RbK2NaBr4 [P2/m] (on the lattice of RbK2NaI4) was studied in DFT-r2SCAN (remark: without LO-TO splitting), where its highest zone-center phonon equals 113 cm⁻¹.

Within HSE06+D3(BJ), MoVSe$_4$ [P$\bar{6}$m2] (remark: without LO-TO splitting) is found to have a highest zone-center phonon of 392 cm⁻¹.

Within DFT-PBEsol, AgIn$_2$SbTe$_2$ [I$\bar{4}$m2] (remark: without LO-TO splitting) is found to have a highest zone-center phonon of 176 cm⁻¹.

Within HISS, SrNiZnAl2 [I4mm] (remark: without LO-TO splitting) is found to have a highest zone-center phonon of 287 cm⁻¹.

Within MACE-MPA-0 (machine-learned potential), Fe$_3$CoPd$_2$ [P4/mmm] (remark: without LO-TO splitting) is found to have a highest zone-center phonon of 227 cm⁻¹.

Within DFT-PBEsol, Mg2SiO4 [Cmc21] (-1.2% biaxial strain in the (001) plane) (remark: without LO-TO splitting) is found to have a highest zone-center phonon of 876 cm⁻¹. In experiments on unstrained Mg2SiO4 (Fd-3m), the highest zone-centre phonon is 834 cm⁻¹ (Raman).

TaRh2 [Cmmm] (-1.6% biaxial strain in the (001) plane) was studied in DFT-PBEsol (remark: without LO-TO splitting), where its highest zone-center phonon equals 247 cm⁻¹.

In$_3$Ga$_2$Al$_2$Sb$_7$ [I$\bar{4}$m2] was studied in DFT-r2SCAN (remark: without LO-TO splitting), where its highest zone-center phonon equals 322 cm⁻¹.

Within DFT-PBEsol, Cd$_4$ZnSTe$_4$ [R3m] (remark: without LO-TO splitting) is found to have a highest zone-center phonon of 269 cm⁻¹.

Within PET-MAD-S 1.6+D3(BJ) (machine-learned potential), SbScF6 [R-3] (remark: doubtful: it relaxed to a cell whose proportions differ from the given one's by over 8%; without LO-TO splitting) is found to have a highest zone-center phonon of 542 cm⁻¹.

Within HSE06+D3, Al$_2$S$_2$IBr [Cm] (+2.4% shear, axes [010] and [100]) (remark: without LO-TO splitting) is found to have a highest zone-center phonon of 500 cm⁻¹.

SrCo2Sn2 [I4/mmm] was studied in SevenNet-0 (machine-learned potential) (remark: doubtful: it relaxed to a cell whose proportions differ from the given one's by over 8%; without LO-TO splitting), where its highest zone-center phonon equals 204 cm⁻¹.

Within DFT-PBEsol, tetragonal silver indium selenide ((110) plane strained biaxially by +1.5%) (remark: without LO-TO splitting) is found to have a highest zone-center phonon of 199 cm⁻¹. When unstrained AgInSe2 (I-42d) is measured, the highest zone-centre phonon is 219 cm⁻¹ (single crystal, polarised far-infrared reflectivity at room temperature).

Within DFT-PBEsol, Zr2AgZn [P4/mmm] (remark: without LO-TO splitting) is found to have a highest zone-center phonon of 189 cm⁻¹.

CuYTe2 [I-42d] (on the lattice of CuInTe2) was studied in DFT-r2SCAN (remark: without LO-TO splitting), where its highest zone-center phonon equals 205 cm⁻¹.

Si3CSn2 [Imm2] (+1.5% biaxial strain in the (100) plane, other dimensions held) was studied in DFT-r2SCAN (remark: without LO-TO splitting), where its highest zone-center phonon equals 504 cm⁻¹.

Within DFT-r2SCAN, Hf$_2$MnRh [P4/mmm] (uniaxial ε_[110] = +1.6%, ε$_⊥$ = 0) (remark: without LO-TO splitting) is found to have a highest zone-center phonon of 243 cm⁻¹.

Within SevenNet-0 (machine-learned potential), ThCr2Si2-type SrCo2Si2 [I4/mmm] (remark: without LO-TO splitting) is found to have a highest zone-center phonon of 365 cm⁻¹.

Within rev-vdW-DF2, HfZrSe3Te [P3m1] (remark: without LO-TO splitting) is found to have a highest zone-center phonon of 247 cm⁻¹.

Within DFT-PBEsol, CaRhGa [P4/nmm] (remark: without LO-TO splitting) is found to have a highest zone-center phonon of 243 cm⁻¹.

Within MACE-MPA-0 (machine-learned potential), Cu$_2$GaGe$_3$ [P$\bar{4}$m2] (remark: without LO-TO splitting) is found to have a highest zone-center phonon of 159 cm⁻¹.

Within DFT-PBEsol, VIr [Pm-3m] (remark: without LO-TO splitting) is found to have a highest zone-center phonon of 180 cm⁻¹.

LaCO$_3$F [P$\bar{6}$2m] (+3.6% shear, axes [0001] and [11$\bar{2}$0]) was studied in DFT-r2SCAN (remark: without LO-TO splitting), where its highest zone-center phonon equals 1468 cm⁻¹.

Within DFT (LDA), VGeP [I4mm] (remark: without LO-TO splitting) is found to have a highest zone-center phonon of 331 cm⁻¹.